First-principles data

According to MACE-MPA-0 (machine-learned potential), lithium orthoantimonate (space group P-43n, No. 218) has a shear modulus (Hill average) of 15.20 GPa, a Young's modulus (Hill average) of 41.41 GPa, an elastic constant C11 of 112.5 GPa, an elastic constant C12 of 19.06 GPa, an elastic constant C44 of 5.45 GPa and a Poisson's ratio (Hill average) of 0.362.
According to MGGAC, Li2ScMnSe4 (space group P2/m) has a density of states within about 0.2 eV of the Fermi level of 0.232 states/eV per atom, a spin polarisation near the Fermi level of 99.94 % and a largest spin moment on one atom of 4.115 μB.
At the r2SCAN+D3(BJ) level, C16H6Cl2N4 (space group P21/c, No. 14) (6 GPa) shows a lattice constant a of 3.337 Å, a lattice constant b of 18.02 Å, a lattice constant c of 8.780 Å, a density of 2.141 g/cm³, a mean distance to the nearest neighbour of 1.248 Å and a shortest distance from C to its first shell of neighbours of 1.077 Å.
In the lab, unstrained LiLa2RuO6 (P21/c) shows a volume of 12.20 Å³/atom (diffraction). According to DFT-PBEsol, LiLa2RuO6 (space group P21/c, No. 14) ((001) biaxial strain, ε = -2.4%) has a volume of 12 Å³/atom.
According to DFT-PBEsol, Ag8Al3Ga3 (space group Pm) (Pm order with 58% unlike pairs) has a formation energy of 0.0 eV/atom.
According to DFT (r2SCAN), Zr2Sn (space group I4/mcm, No. 140) has a formation energy of -0.5 eV/atom.
According to MACE-MPA-0 (machine-learned potential), ordered ZrNbAl0.5Ga0.5 (space group Imma, No. 74) has a highest zone-centre vibration of the computed cell of 263.8 cm⁻¹ and an energy relative to the P4/nmm order of 0.968 meV/atom.
At the DFT (r2SCAN) level, TiAlO3 (space group Pnma, No. 62) (ε_[010] = -1.5%, uniaxial) shows a volume of 9 Å³/atom.
Experiment gives Cu2CdGeSe4 (I-42m) a = 5.748, c = 11.053 Å (tetragonal stannite, diffraction) and a density of 5.45 g/cm³ (α, stannite type). At the hybrid DFT (HSE06) level, stannite Cu2CdGeSe4 (space group I-42m) shows a lattice constant a of 5.794 Å, a lattice constant c of 11.16 Å, a density of 5.568 g/cm³, a mean distance to the nearest neighbour of 2.435 Å, a shortest distance from Cd to its first shell of neighbours of 2.670 Å and a longest distance from Cd to its first shell of neighbours of 2.670 Å.
In experiments on ZrSeS (P-3m1), the band gap is 1.46 eV (single crystal, n-type, approximate). At the hybrid DFT (HSE06) level, ZrSeS (space group P-4m2, No. 115) (fixed TiSeS cell) shows a computed band gap of 0.0 eV.
At the rev-vdW-DF2 level, NiN4H6O4 (space group C2/m) (at 4 GPa) (remark: doubtful) shows a mean electron effective mass of 1.62 m_e.
At the DFT-PBEsol level, Ba2CuCd4Al3 (space group P-4m2, No. 115) (remark: without LO-TO splitting) shows a highest zone-center phonon frequency of 248 cm-1.
According to PET-OMat-S (machine-learned potential), ordered In0.75Ga0.25As0.5Sb0.5 (space group Pmm2, No. 25) has a formation energy of -0.2 eV/atom.
At the hybrid DFT (HSE06) level, Ta3Cr2Mo4 (space group P-3m1, No. 164) (ε_[1-100] = +2.25%, uniaxial) shows a density of states within about 0.2 eV of the Fermi level of 0.476 states/eV per atom, an energy relative to the unstrained cell of 4.123 meV/atom and a uniaxial stress, positive in tension of 2.768 GPa.
At the SG4 level, Hf3Sc3CoSb2 (space group P-62m, No. 189) shows a volume of 21 Å³/atom.
According to r2SCAN+rVV10, Mn3Sn (space group Fm-3m, No. 225) (-4.5% strain along [001], no Poisson relaxation) (remark: not the ground state) has a net magnetic moment of 2.6 μB/atom.
At the optPBE-vdW level, Nb5Se3S (space group Cm) shows a formation energy of -0.7 eV/atom.
According to rVV10, Ti2NbMoSe8 (space group Cm, No. 8) ((100) biaxial strain, ε = +1.5%) has a density of states within about 0.4 eV of the Fermi level of 0.618 states/eV per atom, a spin polarisation near the Fermi level of 10.52 %, a largest spin moment on one atom of 0.444 μB, an energy relative to the unstrained cell of 4.580 meV/atom and a mean in-plane stress, positive in tension of 2.168 GPa.
According to DFT-PBEsol, YSc2InC (space group P4/mmm, No. 123) has a density of states within about 0.2 eV of the Fermi level of 0.221 states/eV per atom, a shear modulus (Hill average) of 78.12 GPa, a Young's modulus (Hill average) of 184.8 GPa, an elastic constant C11 of 204.6 GPa, an elastic constant C12 of 55.89 GPa and an elastic constant C13 of 33.76 GPa.
According to DFT (LDA), NbSn2 (space group P6422, No. 181) has a density of states within about 0.2 eV of the Fermi level of 0.567 states/eV per atom.
As measured, unstrained GeO2 (rutile, P42/mnm) has a band gap of 4.68 eV (10 K, optical absorption). According to DFT-PBEsol, alpha-cristobalite GeO2 (space group P41212) (+1% uniaxial strain along [100]) has a computed smallest direct gap of 3.383 eV.
At the Stillinger-Weber (force field) level, Cd3HgS2Se2 (space group R3m) (-0.8% biaxial strain in the (11-20) plane) shows an energy relative to the unstrained cell of 1.244 meV/atom and a mean in-plane stress, positive in tension of -0.936 GPa.
At the HISS level, C8H16N2O8S2 (space group P-1, No. 2) shows a mean electron effective mass of 3.79 m_e.
At the DFT (r2SCAN) level, Sr4SeTe3 (space group Cmmm) (-1.2% uniaxial strain along [100]) (remark: doubtful) shows a mean electron effective mass of 0.36 m_e.
At the SevenNet-0 (machine-learned potential) level, ordered Mg0.5Zn0.5PbP2O8 (space group C2/m, No. 12) shows a lowest optical phonon at the zone centre (negative if imaginary) of 34.27 cm⁻¹.
At the HSE06+D3 level, In4Ga2Te3Se3 (space group P3m1) (at 2 GPa) shows a lattice constant a of 4.036 Å, a lattice constant c of 24.69 Å, a density of 5.809 g/cm³, a mean distance to the nearest neighbour of 2.633 Å, a shortest distance from In to its first shell of neighbours of 2.586 Å and a longest distance from In to its first shell of neighbours of 2.766 Å.
At the PET-OMAD-S (machine-learned potential) level, Ta3Pt4 (space group I4/mmm, No. 139) shows a formation energy of -0.7 eV/atom.
At the DFT (r2SCAN) level, Ti2Sn (space group P63/mmc) shows a bulk modulus of 123 GPa.
At the r2SCAN-L level, ordered BaZn3.5Cd0.5 (space group P-4m2, No. 115) (ε_[110] = +2%, uniaxial) shows a density of states within about 0.2 eV of the Fermi level of 0.688 states/eV per atom.
At the PET-OMat-S (machine-learned potential) level, V6NiBi2 (space group P-62m, No. 189) (remark: without LO-TO splitting) shows a highest zone-center phonon frequency of 295 cm-1.
According to DFT (r2SCAN), BeHgCuTe3 (space group Imm2, No. 44) has a density of 6.687 g/cm³, a mean distance to the nearest neighbour of 2.551 Å, a lattice constant a of 4.126 Å, a lattice constant b of 4.176 Å and a lattice constant c of 18.91 Å.
At the HSE06+D3 level, ordered Zr0.25Ti0.75Se3 (space group Cm, No. 8) (ε_[100] = +1%, uniaxial) shows a computed smallest direct gap of 0.871 eV, an energy relative to the unstrained cell of 0.505 meV/atom and a uniaxial stress, positive in tension of 0.903 GPa.